Calculated properties

## ordered Mg0.25Zn0.75S0.5Se0.5 [Cmm2]
PBEsol results
enthalpy of formation: -0.86 eV/atom

## CuCl2, 2D form, uniaxial ΔL/L0 = +1.2% along the in-plane direction orthogonal to a shortest lattice vector
HSE03 results
remark: doubtful: this k-mesh is coarse for a metal
IP: 7.78 eV

## LiNbS3 [R-3]
HSE06 results
atomic volume: 19.7 A^3/atom

## perovskite-type YRh3B [Pm-3m]
MACE-MPA-0 (machine-learned potential) results
atomic volume: 14.9 A^3/atom
experiment: volume 14.44 Å³/atom (diffraction)

## MgK2SiTeSe3 [Cm]
AK13 results
absorption edge at α = 10 μm⁻¹: 4.010 eV
reflectivity R(λ = 589 nm): 13.51 %
optical constant n at 589 nm: 2.162
absorption index k at 589 nm: 0.000
optical constant n at 193 nm: 2.250
absorption index k at 193 nm: 1.522

## Pb2ZnF6 [I4/mmm]
v2-sregTM results
calculated E_gap: 3.32 eV

## Ti2Pt3S3Se7 [P3m1], external pressure of 1 GPa
rev-vdW-DF2 results
atomic volume: 20.1 A^3/atom

## Ni3B2 [Immm]
PET-OMat-S (machine-learned potential) results
remark: without LO-TO splitting
ω_max(Γ): 733 cm-1

## Nb5B6 [Cmmm], +1.5% axial strain in the [010] direction
r2SCAN results
cell length a: 3.147 angstrom
unit-cell parameter b: 23.14 angstrom
c: 3.291 angstrom
density ρ: 7.338 g cm⁻³
mean distance to the closest neighbouring atom: 2.104 angstrom
distance from boron to the closest atom in its first coordination shell: 1.834 angstrom

## AuCu2Al [P4/mmm], at the lattice parameters of PdCu2Al
EAM (force field) results
remark: doubtful: it relaxed to a cell whose proportions differ from the given one's by over 8%
shear modulus (VRH average): 32.32 GPa
Hill-averaged Young's modulus: 87.95 GPa
elastic constant C11: 143.0 GPa
elastic constant C12: 89.85 GPa
elastic constant C13: 97.35 GPa
elastic constant C33: 106.6 GPa

## ordered MgMnS1.5Te0.5 [R3m], at the lattice parameters of Mg2Hg2S3Te
PBEsol+DMFT results
largest long-lived d-shell local moment in the paramagnetic state: 4.833 μ_B
largest instantaneous d-electron local moment: 4.850 μ_B

## TaPt2S3Se3 [P3m1]
rev-vdW-DF2 results
N(E) within ~0.2 eV of EF: 0.274 states/eV per atom

## ordered Zn0.2Cd0.2Hg0.6S0.4Te0.6 [Pm], -0.5% biaxial strain parallel to (001)
Stillinger-Weber (force field) results
E(ε) − E(0): 0.344 meV per atom
mean in-plane stress (negative in compression): -0.392 GPa

## LaO2 [Fm-3m]
r2SCAN results
remark: doubtful: a missing or small moment may come from starting with too little spin, or none
enthalpy of formation: -2.86 eV/atom

## Cu2CdGeS4 [Aem2]
PET-MAD-S 1.6 (machine-learned potential) results
atomic volume: 19.8 A^3/atom
experiment: Cu2CdGeS4 (Pmn21): volume 19.85 Å³/atom (diffraction)

## WPt6Ga [P4/mmm]
HSE06 results
enthalpy of formation: -0.42 eV/atom